[r²SCAN+rVV10] Li4CdP2 (R-3m): density = 2.54 g/cm³, energy above competing phases = 87 meV/atom, cohesive energy = 2.73 eV/atom
[hybrid DFT (HSE06)] NaSnP (P63mc): calculated band gap = 1.0 eV [observed: band gap 0.95 eV (powder, diffuse reflectance)]
[r²SCAN+rVV10] CaGe3Te4 (R3m): volume = 29 Å³ per atom
[DFT (r2SCAN)] D022 titanium trialuminide: share of sunlight that a flat surface absorbs = 47 %, plasmonic quality −ε1/ε2 at 300 nm = 0.00, reflectance at 300 nm = 49 %, transmittance of daylight through a film 10 nm thick = 15 %, contrast of the reflectance between polarisations at 300 nm = 10 points
[r²SCAN, from the optical spectrum] Mo2ThSiC (Cmcm): plasma energy of the free electrons = 2.84 eV
[DFT (r2SCAN)] MnP-type rhodium silicide: density = 7.96 g/cm³, energy above competing phases = -49 meV/atom, cohesive energy = 5.90 eV/atom, states at Fermi level = 0.27 per eV per atom [observed: density 8.071 g/cm³ (MnP type, X-ray density)]
[hybrid DFT (HSE06)] Hg2Te2SO8 (C2/c): net moment = 0.0 μB per atom
[strained cells' stresses (r²SCAN)] CuBSeS (Cc), temperature: 300, bands: hse06, carriers: holes, doping: 19: longitudinal modulus, as AMSET was given it = 190 GPa
[hybrid DFT (HSE06)] SrSb2S4 (R-3m): calculated least direct gap = 1.42 eV
[a learned potential, harmonic, on a structure that the potential relaxed and DFT didn't] Sn14CuNa2As2 (F-43m), element: Na: lowest optical phonon at Γ (negative if imaginary) by a learned potential = 33 cm⁻¹, highest phonon at Γ without the LO shift by a learned potential = 209 cm⁻¹, lowest phonon among the waves that double the cell (negative if imaginary) by a learned potential = 23 cm⁻¹, most imaginary phonon (negative, or 0 if there is none) by a learned potential = 0 cm⁻¹, top of the phonon spectrum by a learned potential = 209 cm⁻¹, mean phonon frequency by a learned potential = 117 cm⁻¹
[DFT (r2SCAN)] BiTe2 (P-3m1): spin polarisation of the current, negative for the minority spin = 0.0 %, lowest plasma frequency of any direction = 2.43 eV, highest plasma frequency of any direction = 3.33 eV, resistivity times mean free path = 27.2 10⁻¹⁶ Ω m², resistivity times mean free path, along the best axis = 23.8 10⁻¹⁶ Ω m², resistivity times mean free path, along the worst axis = 37.8 10⁻¹⁶ Ω m²
[DFT (r2SCAN)] CeSi2 (I41/amd): density = 5.34 g/cm³, energy above competing phases = -15 meV/atom, cohesive energy = 5.11 eV/atom, states at Fermi level = 0.71 per eV per atom [observed: density 5.45 g/cm³ (tetragonal, theoretical density)]
[r²SCAN+rVV10] GaKTe2 (I-42d): net moment = 0.0 μB per atom
[r²SCAN+D4] TiLiN3 (C2/m): density = 3.38 g/cm³
[r²SCAN+rVV10] Y3GeC (Pm-3m): mean absorption of a small sphere in water from 700 to 1350 nm = 5.3 μm² per μm³, mean absorption of a small sphere in water from 400 to 700 nm = 15.2 μm² per μm³
[DFT (r2SCAN)] GaMoIr2 (I4/mmm): energy of formation = -0.3 eV per atom
[DFT (r2SCAN)] double perovskite NbScBa2O6 (Fm-3m) (remark: without LO-TO splitting): top optical phonon = 794 cm⁻¹
[r²SCAN+rVV10] AgNaSe (Pnma): mean electron mass = 0.12 electron masses
[r²SCAN+rVV10] GaSCl (Pnma): energy of formation = -1.1 eV per atom
[DFT-PBEsol] ZnWO4·H2O (P-1): net moment = 0.0 μB per atom
[DFT (r2SCAN)] MgI2O4F4 (C2/m): density = 4.14 g/cm³, energy above competing phases = 60 meV/atom, cohesive energy = 3.22 eV/atom
[DFT (r2SCAN)] CuTe2Br (P21/c): mean electron mass = 1.01 electron masses
[r²SCAN+rVV10] rock-salt lead(II) telluride (Fm-3m): density = 8.13 g/cm³, energy above competing phases = -282 meV/atom, cohesive energy = 3.29 eV/atom [observed: density 8.1 g/cm³, cohesive energy 2.41 eV per atom (heats of formation)]
[hybrid DFT (HSE06)] double perovskite MoMgBa2O6: energy of formation = -2.7 eV per atom
[DFT (r2SCAN)] Ga4In2O9 (C2/m): net moment = 0.0 μB per atom
[DFT-PBEsol] AlNi4B4 (Immm): mean linear thermal expansion at 300 K in the full quasi-harmonic approximation by PBEsol = 11.1 10⁻⁶/K, share of the positive part of the expansion at 300 K that modes with a negative Grüneisen parameter cancel, by PBEsol = 0.0 %
[DFT (r2SCAN)] Au3Ti (Pmmn): net moment = 0.0 μB per atom
[DFT (r2SCAN)] TaO4Cl (P21): static permittivity = 29
[r²SCAN+rVV10] Li4PCl (I41/a): calculated least direct gap = 2.70 eV
[DFT (LDA)] BaSiH6 (R-3m): depth of absorption at 30.4 nm by TDDFT = 93.4 nm, depth of absorption at 58.4 nm by TDDFT = 11.0 nm, reflectance at 30.4 nm by TDDFT = 0.42 %, reflectance at 58.4 nm by TDDFT = 9.0 %, depth of absorption at 30.4 nm over that at 58.4 nm = 8.5
[r²SCAN+rVV10] Cs2TeSeS (P21): net moment = 0.0 μB per atom
[DFT (r2SCAN)] WFeP (Pnma), no spin: calculated band gap = 0.0 eV